ZrS2, ultrathin sheet, uniaxial Δa/a0 = +1%, with a the shortest lattice vector
functional: DFT (r2SCAN)
calculated bandgap: 1.58 eV

GdScO3 in No. 62, +1.6% strain along [010], no Poisson relaxation
functional: DFT (r2SCAN)
calculated bandgap: 4.43 eV

InGaAlAs3 in No. 156
functional: B3LYP
calculated bandgap: 0.94 eV

W3MoS8 in No. 187, sheared by +0.75% between the [1-100] and [0001] axes
functional: GFN1-xTB (tight binding)
calculated bandgap: 0.82 eV
experiment: Mo0.25W0.75S2 (alloy, P63/mmc): optical gap = 1.9 eV (1 layer, reflectance contrast at room temperature)

MoSSe in No. 187, [11-20] axis strained uniaxially by +1%
functional: HSE06@PBE
calculated bandgap: 1.16 eV
experiment: MoSSe (P3m1): band gap = 1.96 eV (film, 1 layer, 13 K, scanning tunnelling spectroscopy)

Al2AsSb in No. 21, [100] axis strained uniaxially by -4.5%
functional: DFT-PBE
calculated bandgap: 1.03 eV

Mg4CdZnAs4 in No. 6, -1.5% (100) biaxial strain, out-of-plane dimension fixed
functional: HSE06@PBE
calculated bandgap: 1.02 eV

Sb2Te3, ultrathin sheet, uniaxial Δa/a0 = -1.6%, with a the shortest lattice vector
functional: HSE06@PBE
calculated bandgap: 1.06 eV

SnSiS in No. 129
functional: hybrid DFT (HSE06)
calculated bandgap: 0.00 eV

Al3As2Sb in P3m1, +0.75% uniaxial strain along [0001]
functional: r2SCAN+D3(BJ)
calculated bandgap: 1.03 eV

LiNbO3 in Amm2
functional: GW (G₀W₀@PBEsol)
calculated bandgap: 4.26 eV
experiment: LiNbO3 (trigonal, R3c): band gap = 4.0 eV

SnSiO4 in I41/a
functional: PBE0@PBE
calculated bandgap: 4.20 eV

reidite (ZrSiO4) in No. 88, +0.5% isotropic strain within the (001) plane
functional: DFT-PBE
calculated bandgap: 4.13 eV
experiment: unstrained ZrSiO4 (body-centred tetragonal, I41/amd): band gap = 6.5 eV (approximate experimental value)

SnSi3O8 in No. 5, +2% isotropic strain within the (001) plane
functional: HSE06@PBE
calculated bandgap: 5.24 eV

MgZnO2 in P-6m2, +1.6% uniaxial strain along [0001]
functional: HSE06@PBE
calculated bandgap: 3.05 eV
experiment: MgZnO2 (alloy, P63mc): band gap = 4.5 eV (film)

InGaO2 in P63/mmc
functional: PBE0+D4
calculated bandgap: 0.00 eV

RuCoSi2 in No. 4, sheared by +1.2% between the [010] and [100] axes
functional: DFT-PBE
calculated bandgap: 0.00 eV

cubic K2SnCl6 in No. 225
functional: PBE0
calculated bandgap: 4.46 eV

Sn3S2Se4 in No. 12, C2/m-type order, 33% pairs of dissimilar atoms
functional: r2SCAN+rVV10
calculated bandgap: 0.76 eV

Rb2HgF4 in No. 139, P = 0.5 GPa
functional: HSE06@PBE
calculated bandgap: 3.64 eV

Ta2MoTiSi4 in No. 25
functional: DFT-PBEsol
calculated bandgap: 0.00 eV

orthorhombic tridymite (SiO2) in No. 20
functional: PBE+D2
calculated bandgap: 5.51 eV
experiment: SiO2 (hexagonal, P3121): band gap = 8.9 eV (direct)

BiSb3SeTe5 in No. 8, -3% isotropic strain within the (001) plane
functional: rev-vdW-DF2
remark: doubtful: it relaxed to a cell whose proportions differ from the given one's by over 8%
calculated bandgap: 0.11 eV

Cu4ClI3 in Cm, at 0.5 GPa
functional: vdW-DF
calculated bandgap: 1.10 eV